First-principles data

Ti$_4$Pt$_4$Sn$_3$Si (space group Amm2, #38)
functional: r2SCAN meta-GGA
atomic volume: 19.0 Å^3/atom

B$_3$P$_2$Sb (space group P3m1, #156)
functional: AM05
atomic volume: 13.6 Å^3/atom

hexagonal yttrium disilicide
functional: r²SCAN-L
atomic volume: 19.0 Å^3/atom
measured: volume = 17.71 Å³/atom (diffraction)

Y$_3$GeC (space group Pm$\bar{3}$m, #221)
functional: PET-OMat-S (machine-learned potential)
atomic volume: 22.3 Å^3/atom

Ti$_2$Al (space group P$\bar{6}$2m, #189)
functional: r²SCAN+rVV10
atomic volume: 16.6 Å^3/atom

Al$_4$N$_2$PAs (space group Pm, #6)
functional: DFT (PBEsol)
atomic volume: 15.4 Å^3/atom

Ir$_2$PtRhAl$_2$ (space group P4mm, #99)
functional: DFT (PBEsol)
atomic volume: 13.8 Å^3/atom

CsScS$_2$ (space group R3m, #160)
functional: r²SCAN+rVV10
atomic volume: 25.6 Å^3/atom

Ni$_2$Ge$_2$STe$_3$ (space group R3m, #160)
functional: MACE-MPA-0 (machine-learned potential)
remark: doubtful: it relaxed to a cell whose proportions differ from the given one's by over 8%
atomic volume: 24.4 Å^3/atom

W$_5$Mo$_4$ (space group I4/mmm, #139)
functional: r2SCAN meta-GGA
atomic volume: 15.8 Å^3/atom

Ta$_2$Ni (space group I4/mmm, #139)
functional: HSE06 hybrid DFT
atomic volume: 15.4 Å^3/atom
measured: Ta2Ni (I4/mcm): volume = 15.55 Å³/atom (diffraction)

SiGe7 (space group Pmm2)
functional: DFT (PBEsol)
atomic volume: 22.4 Å^3/atom

nitrosyl chloride (space group P2$_1$/c, #14), at 6 GPa
functional: HSE06+D3(BJ)
remark: doubtful: it relaxed to a cell whose proportions differ from the given one's by over 8%
atomic volume: 14.9 Å^3/atom

In$_2$Al$_2$PSb$_3$ (space group P$\bar{4}$m2, #115)
functional: DFT-LDA
atomic volume: 28.6 Å^3/atom

Mg$_2$SSe (space group R$\bar{3}$m, #166), -3% biaxial strain in the (0001) plane
functional: BEEF-vdW
atomic volume: 18.6 Å^3/atom

CsRb$_3$Na$_2$P$_2$ (space group P3m1, #156)
functional: SevenNet-l3i5 (machine-learned potential)
atomic volume: 35.9 Å^3/atom